- NbC in Cmcm: DFT-r2SCAN cell volume per atom 12 A^3/atom; vs measured: NbC (Fm-3m): volume = 11.16 Å³/atom (diffraction)
- Sc2GaC2 in I4/mmm: AM05 cell volume per atom 13 A^3/atom
- A-La2O3, -1.2% uniaxial strain along [0001]: DFT-PBEsol cell volume per atom 16 A^3/atom; vs measured: unstrained La2O3 (Ia-3): volume = 18.62 Å³/atom (diffraction)
- GaAl2Sb3 in P3m1: PBE+D3 cell volume per atom 30 A^3/atom
- rocksalt TaC in Fm-3m: optB88-vdW cell volume per atom 11 A^3/atom; vs measured: volume = 11.04 Å³/atom (diffraction)
- CsCl-type RhAl: DFT-PBE cell volume per atom 14 A^3/atom
- ordered Si0.5Ge0.5 in P-6m2, -2.4% biaxial strain in the (10-10) plane: DFT-r2SCAN cell volume per atom 21 A^3/atom
- LiIO3 in P63: DFT-PBEsol cell volume per atom 13 A^3/atom; vs measured: volume = 13.44 Å³/atom (diffraction)
- TiCd in P4/nmm: DFT-PBE cell volume per atom 19 A^3/atom; vs measured: volume = 18.88 Å³/atom (diffraction)
- ordered Si0.5Sn0.5 in P-6m2, -0.8% biaxial strain in the (0001) plane: DFT-PBEsol cell volume per atom 27 A^3/atom
- NbZr2CN2 in I4mm: MACE-MPA-0 (machine-learned potential) cell volume per atom 12 A^3/atom
- ordered Ba0.5Sr0.5 in Pm-3m: PET-OMAD-S (machine-learned potential) cell volume per atom 55 A^3/atom